DFT-PBEsol gives Ti<sub>3</sub>VMo<sub>4</sub>Pd<sub>4</sub> in Amm2 a volume of 14.9 Å³ per atom.
DFT-r2SCAN gives Ag<sub>2</sub>InSbSe<sub>4</sub> in I-4m2 (-1% (001) biaxial strain) a volume of 22.8 Å³ per atom.
mBEEF gives Zn<sub>3</sub>CuO<sub>4</sub> in P-43m a volume of 12.0 Å³ per atom.
DFT (LDA) predicts that Pd in Fm-3m has a volume of 14.2 Å³ per atom. Measurements on it find a volume of 14.75 Å³/atom (diffraction).
DFT-r2SCAN predicts that CsNa<sub>2</sub>SbSe<sub>4</sub> in I-42m (under uniaxial strain of +1.6% in the [100] direction) has a volume of 34.0 Å³ per atom.
DFT-HSE06 gives CoIn<sub>2</sub> in Fddd a volume of 17.9 Å³ per atom. When it is measured, the volume is 18.46 Å³/atom (diffraction).
DFT-r2SCAN predicts that HfTi3Si4 in Pmmm (-3% uniaxial strain along [100]) has a volume of 15.0 Å³ per atom.
DFT-PBEsol gives TaAu<sub>5</sub> in P4/mmm (under uniaxial strain of -1.5% in the [100] direction) a volume of 17.2 Å³ per atom.
SevenNet-l3i5 (machine-learned potential) gives Mn<sub>5</sub>Pd in P-62m a volume of 11.7 Å³ per atom.
rev-vdW-DF2 gives MoSeTe in Pm a volume of 23.4 Å³ per atom.
PET-OMat-S (machine-learned potential) predicts that Sr<sub>2</sub>HfNiO<sub>6</sub> in P4/mmm (-2.25% (110) biaxial strain) has a volume of 12.7 Å³ per atom.
rev-vdW-DF2 predicts that Zn3Bi2S2Cl8 in C2/m has a volume of 24.0 Å³ per atom.
PET-OMat-S (machine-learned potential) gives KAgCl<sub>3</sub> in C2/c (remark: doubtful: it relaxed to a cell whose proportions differ from the given one's by over 8%) a volume of 31.1 Å³ per atom.
DFT-PBEsol predicts that Co2IrNi3Ga2 in P-4m2 (+0.75% biaxial strain in the (001) plane) has a volume of 11.6 Å³ per atom.
EAM (force field) predicts that Pt2Pd5 in C2/m (+1% biaxial strain in the (001) plane) has a volume of 14.7 Å³ per atom.
r2SCAN+rVV10 gives C7H4Cl2O in P21 a volume of 12.0 Å³ per atom. When C7H4Cl2O (P21) is measured, the volume is 12.56 Å³/atom (120 K, diffraction).
rVV10 gives C6H6BrN in P21/m a volume of 10.9 Å³ per atom. In the lab, it shows a volume of 11.43 Å³/atom (120 K, diffraction).
DFT-HSE06 gives Hf<sub>2</sub>PdSi<sub>2</sub> in C2/m a volume of 16.6 Å³ per atom.
DFT-r2SCAN gives Li<sub>2</sub>HPS<sub>4</sub> in P1 (under uniaxial strain of -3% in the [100] direction) a volume of 18.7 Å³ per atom.
DFT-PBEsol gives GeSn2Se2Te in Fmm2 a volume of 26.2 Å³ per atom.
DFT-PBEsol predicts that Ba<sub>3</sub>La<sub>6</sub>CoCu<sub>2</sub> in P-31m (P-31m ordered phase, 67% dissimilar pairs) has a volume of 36.1 Å³ per atom.
SevenNet-l3i5 (machine-learned potential) gives Hf<sub>6</sub>SiGe<sub>5</sub> in C2 a volume of 18.3 Å³ per atom.
r2SCAN+rVV10 predicts that Mo<sub>3</sub>VSe<sub>8</sub> in Pmm2 has a volume of 20.4 Å³ per atom.
MACE-MPA-0 (machine-learned potential) predicts that LaLuGeN2O2 in P3m1 has a volume of 16.6 Å³ per atom.